DFT results

tetragonal hafnium titanate (space group I-4m2, no. 119), +2% axial strain in the [001] direction
functional: PBEsol
V/N: 12.7 Å³/atom

monoclinic Ta2WCN2 (space group Pm, no. 6), uniaxial [001] strain of +3.6%, laterally clamped
functional: PBEsol
DOS within ~0.2 eV of EF: 0.156 states/eV per atom

trigonal Fe5NiTe6 (space group P-3m1, no. 164)
functional: PET-OMat-S (machine-learned potential)
incompressibility: 35 GPa

rhombohedral Zn2SeTe (space group R3m, no. 160), +2% axial strain in the [0001] direction
functional: RPBE
remark: without LO-TO splitting
highest phonon wavenumber at q = 0 (without LO–TO splitting): 188 cm^-1

trigonal Li4Ga4S3Se5 (space group P3m1, no. 156), at the lattice parameters of In4Ga4S3Se5
functional: PBE+D3(BJ)
average distance from each atom to its closest neighbor: 2.443 Å
average distance from the Li site to its 4 nearest neighbors: 2.454 Å

orthorhombic tin(II) sulfide (space group Pnma, no. 62)
functional: GW (G₀W₀@PBE)
theoretical bandgap energy: 0.85 eV
observed: band gap 1.16 eV (orthorhombic (GeS-type, Pnma), single crystal, 20 K, x-polarised optical absorption)

trigonal In3GaSe4 (space group P3m1, no. 156), uniaxial [1-100] strain of +2%, laterally clamped
functional: MACE-MPA-0+D3(BJ) (machine-learned potential)
strain energy Es: 2.498 meV/atom
axial stress under uniaxial loading (tensile positive): 1.357 GPa

CsLiCu2Br6 (space group I-4m2), at 1.5 GPa
functional: r2SCAN
theoretical bandgap energy: 0.00 eV